Calculated properties

Calculations on monoclinic titanium orthosilicate (space group P2, monoclinic) (-0.5% biaxial strain in the (001) plane) with MACE-MPA-0+D3(BJ) (machine-learned potential) yield a volume of 14.9 Å³ per atom.
Calculations on monoclinic TiZrHf2O8 (space group Pm, monoclinic) (-3.6% uniaxial strain along [001]) with PBEsol yield a lattice constant a of 5.802 Å, a lattice constant b of 3.417 Å, a lattice constant c of 7.019 Å, a density of 7.907 g/cm³, a mean distance to the nearest neighbour of 2.008 Å and a shortest distance from Zr to its first shell of neighbours of 2.009 Å.
With r2SCAN, we obtain for InScO3 (space group P63/mmc) (remark: doubtful: it includes the strain energy of another functional's geometry) a formation energy of -2.76 eV per atom.
When SnS (Pnma) is measured, the shear modulus is 23.1 GPa (at room temperature, from the speeds of sound, on a sintered polycrystal), the Young's modulus is 39.6 GPa (ultrasonic pulse echo) and the Poisson's ratio is 0.37 (ultrasonic pulse echo). Calculations on rock-salt SnS (space group Fm-3m) with CHGNet 0.3.0 (machine-learned potential) yield a shear modulus (Hill average) of 5.46 GPa, a Young's modulus (Hill average) of 15.68 GPa, an elastic constant C11 of 66.09 GPa, an elastic constant C12 of 27.40 GPa, an elastic constant C44 of 1.46 GPa and a Poisson's ratio (Hill average) of 0.435.
Calculations on Sr2TiNbO6 (space group P4/mmm) with LAK yield a density of states within about 0.2 eV of the Fermi level of 0.221 states/eV per atom.
With MACE-MPA-0 (machine-learned potential), we obtain for monoclinic Ni3PtSiGe3 (space group Pm, monoclinic) a shear modulus (Hill average) of 57.33 GPa and a Young's modulus (Hill average) of 151.3 GPa.
Calculations on orthorhombic PbGeSi (space group Imma, orthorhombic) with PBEsol yield a density of states within about 0.2 eV of the Fermi level of 0.332 states/eV per atom.
Calculations on hexagonal AlHf4N3 (space group P63/mmc, hexagonal) with SevenNet-l3i5 (machine-learned potential) yield a shear modulus (Hill average) of 70.05 GPa, a Young's modulus (Hill average) of 185.4 GPa, an elastic constant C11 of 262.9 GPa, an elastic constant C12 of 131.1 GPa, an elastic constant C13 of 129.3 GPa and an elastic constant C33 of 271.0 GPa.
With PBEsol, we obtain for ReSTe (space group P-6m2) (at 8 GPa) a density of states within about 0.2 eV of the Fermi level of 0.777 states/eV per atom and a largest spin moment on one atom of 0.000 μB.
Calculations on orthorhombic LaPt2GeSn (space group Pmm2, orthorhombic) (+3% uniaxial strain along [001]) with PBEsol yield a lattice constant a of 4.408 Å, a lattice constant b of 4.412 Å, a lattice constant c of 10.65 Å, a density of 11.54 g/cm³, a mean distance to the nearest neighbour of 2.712 Å and a shortest distance from Ge to its first shell of neighbours of 2.465 Å.
Calculations on trigonal MnCr2Sb3 (space group P-3m1, trigonal) with PBE (remark: doubtful: it includes the strain energy of another functional's geometry) yield a formation energy of 0.07 eV per atom.
Calculations on trigonal MgCdSSe (space group P3m1, trigonal) (+0.5% uniaxial strain along [1-100]) with LDA yield a volume of 24.7 Å³ per atom.
Calculations on rhombohedral Au3AsSe3 (space group R3c, rhombohedral) with r2SCAN yield a density of 8.819 g/cm³, a mean distance to the nearest neighbour of 2.440 Å, a lattice constant a of 11.30 Å, a lattice constant c of 9.217 Å and a mean distance from the Au site to its 3 nearest neighbours of 2.757 Å.
Calculations on RbSbF6 (space group R-3) (-1.2% biaxial strain in the (10-10) plane) with GW (G0W0 from PBEsol) yield a calculated smallest direct gap of 9.498 eV.
Calculations on tetragonal SnTi2PbO6 (space group P4/mmm, tetragonal) with TPSS yield a hole mass (harmonic mean over directions) of 0.392 m_e.
As measured, HfO2 (phase not stated) has a smallest direct gap of 5.9 eV. With PBE0@PBE, we obtain for polar orthorhombic hafnium oxide (space group Pca21, orthorhombic) a calculated smallest direct gap of 7.184 eV.
In experiments on unstrained WO3 (P21/c), the smallest direct gap is 3.5 eV (direct optical gap, photoelectrochemical). With HSE06@PBE, we obtain for WO3 (space group Pm-3m) (+0.75% biaxial strain in the (001) plane) a calculated smallest direct gap of 3.186 eV.
Calculations on orthorhombic ordered Zr0.5Ti0.5O2 (space group Pmn21, orthorhombic) (-1.5% biaxial strain in the (001) plane) with PBE yield a volume of 11.7 Å³ per atom.
Calculations on Ti3Ta2Pt4Cu (space group P4mm) with PBE yield a volume of 15.7 Å³ per atom.
Calculations on L12 Co3Nb (space group Pm-3m, cubic) with RPBE yield a density of states within about 0.2 eV of the Fermi level of 1.108 states/eV per atom and a mean Fermi velocity of 2.406 10⁵ m/s.
With LDA, we obtain for monoclinic Ge2Sb2S5 (space group Cm, monoclinic) a formation energy of -0.33 eV per atom.
With HSE06, we obtain for a 2D slab of cadmium chloride an electron affinity of 3.66 eV.
Calculations on orthorhombic Al2TaTi (space group Pmmm, orthorhombic) with r2SCAN+rVV10 yield a formation energy of -0.37 eV per atom.
Calculations on rhombohedral ordered Sc0.8In0.2N (space group R-3m, rhombohedral) (-2% biaxial strain in the (0001) plane) with PBE (remark: doubtful) yield an energy relative to the unstrained cell of 14.19 meV/atom.